First-principles data

compound, symmetry, case, functional, remark, result, experiment
copper indium gallium sulfide (Cu₂InGaS₄), "I4̄2m, No. 121", -, DFT-PBEsol, -, Hill shear modulus 31.17 GPa; Hill Young's modulus E_H 82.98 GPa; C11 107.8 GPa; C12 71.86 GPa; C13 68.26 GPa, -
MgCu5, P-62m, -, DFT (r2SCAN), -, density ρ 7.574 g/cm³; average nearest-neighbor distance ⟨d_NN⟩ 2.551 angstrom; unit-cell edge length a 4.540 angstrom; c 4.201 angstrom; mean distance d_avg of the 12 nearest atoms from the Cu site 2.601 angstrom, -
intermetallic Ni₃Ag₂IrCu₉, "Cm, No. 8", -, DFT-PBEsol, -, formation energy per atom 0.17 eV/atom, -
iron cobalt nickel germanide (Fe₂CoNiGe₈), "Immm, No. 71", "biaxial ε_∥ = -1.6%, (010) plane", DFT-PBEsol, -, unit-cell edge length a 5.984 angstrom; length of lattice vector b 8.085 angstrom; c 7.925 angstrom; density ρ 7.018 g/cm³; average nearest-neighbor distance ⟨d_NN⟩ 2.261 angstrom; d_min(Ni–first shell) 2.294 angstrom, -
barium lead titanium oxide (BaPbTi₂O₆), "Pmm2, No. 25", -, hybrid DFT (HSE06), -, lowest zone-center optical phonon frequency (negative if imaginary) -66.30 cm⁻¹, -
C2H8N2, P21/c, at 3 GPa, r2SCAN+D3(BJ), -, V/N 5.9 A^3/atom, "C2H8N2 (P21/c) at ambient pressure: volume 7.04 Å³/atom (296 K, diffraction)"
magnesium iron molybdenum oxide (Mg₄Fe₆MoO₁₆), "Fmm2, No. 42", -, DFT (r2SCAN), -, maximum site-projected spin moment 3.980 Bohr magnetons, -
ordered Sn₁.₅Ge₁.₅C, "R3m, No. 160", -, DFT (r2SCAN), -, density ρ 6.374 g/cm³; average nearest-neighbor distance ⟨d_NN⟩ 2.254 angstrom; unit-cell edge length a 3.210 angstrom; c 52.36 angstrom; mean distance d_avg of the 4 nearest atoms from the C site 2.035 angstrom, -
tin dioxide, "I4/m, No. 87", "[100], [001] shear strain component = +3.38%", GW (G0W0@r2SCAN), -, calculated band gap 3.84 eV, unstrained SnO2 (P42/mnm): band gap 3.5 eV (approximate)
YScAlIn₃Te₆, "P1, No. 1", -, DFT (r2SCAN), -, density ρ 5.467 g/cm³; average nearest-neighbor distance ⟨d_NN⟩ 2.896 angstrom; unit-cell edge length a 7.779 angstrom; length of lattice vector b 9.956 angstrom; c 10.37 angstrom, -
C10H10Cl2HgN6O2, P-1, -, HSE06+D3, -, calculated minimum direct band gap 3.943 eV, -
CCl₃F₃Si, "C2/m, No. 12", -, r2SCAN+D3(BJ), doubtful, electron band mass 2.13 m₀, -